Crystal	Space group	System	Method	Remark	Cell volume per atom [Å³/atom]	measured
ordered Sn0.25Ge0.125Si0.625	No. 6	-	GFN1-xTB (tight binding)	-	24	-
AgGa	Pm-3m	-	PBEsol	-	17	volume 15.94 Å³/atom (diffraction)
alpha-silicon nitride	No. 159	ε_[11-20] = -1.5%, uniaxial	PET-OMAD-S (machine-learned potential)	-	10	unstrained Si3N4 (P31c): volume 10.49 Å³/atom (diffraction)
InAl2F9	No. 123	pressure: 6 GPa	PBEsol	-	13	-
rorisite (CaFCl)	-	+1.2% equibiaxial strain in (100)	r2SCAN	-	17	unstrained CaFCl (P4/nmm): volume 17.23 Å³/atom (diffraction)
ordered Zn0.5Hg0.5Se0.75Te0.25	No. 6	pressure: 4 GPa	PET-MAD-S 1.6+D3(BJ) (machine-learned potential)	-	25	-
Ba2SrTi3O9	Amm2	-	rigid-ion Morse (force field)	doubtful	13	-
BaBeTe2	No. 156	-	PBEsol	-	35	-
CsCl-type silver(I) fluoride	-	-	PBE	-	14	AgF (Fm-3m): volume 14.89 Å³/atom (diffraction)
rock-salt CaSe	Fm-3m	-	rev-vdW-DF2	-	26	-
TaW2MoP4	Pmm2	+3% uniaxial strain along [100]	SevenNet-0 (machine-learned potential)	-	15	-
SrHgPBr	No. 25	-	PET-OMAD-S+D3(BJ) (machine-learned potential)	-	27	-
rutile magnesium fluoride	-	-	LDA	-	11	volume 10.87 Å³/atom (diffraction)
layered LiTiO2	No. 166	ε_[1-100] = +0.8%, uniaxial	PBEsol	-	9	-
ordered Zr0.5Hf0.5TaSi	No. 38	pressure: 6 GPa	LDA	-	16	-
HfSnSO	P3m1	-	LDA	-	17	-
Mn3IrN	No. 221	+1% equibiaxial strain in (001)	PBE	doubtful	11	unstrained Mn3IrN (Pm-3m): volume 11.98 Å³/atom (diffraction)
InScAl2Se6	No. 8	-	LDA	-	23	-
WN2	P63/mmc	-	PET-OMat-S (machine-learned potential)	-	10	WN2 (R-3m): volume 13.18 Å³/atom (diffraction)
ordered Sn0.125Si0.875C	No. 156	-	PET-MAD-S 1.6 (machine-learned potential)	-	11	-
La2Co2GaAs	Imm2	-	PBEsol	-	20	-
hexagonal InGaO3	P63/mmc	-	PBEsol	-	12	volume 11.42 Å³/atom (diffraction)
ordered Mn3Al0.5Ga0.5C	No. 123	-	PBE	-	11	-
ordered Ta0.5Nb0.5C	No. 187	-	PET-OMat-S (machine-learned potential)	-	13	-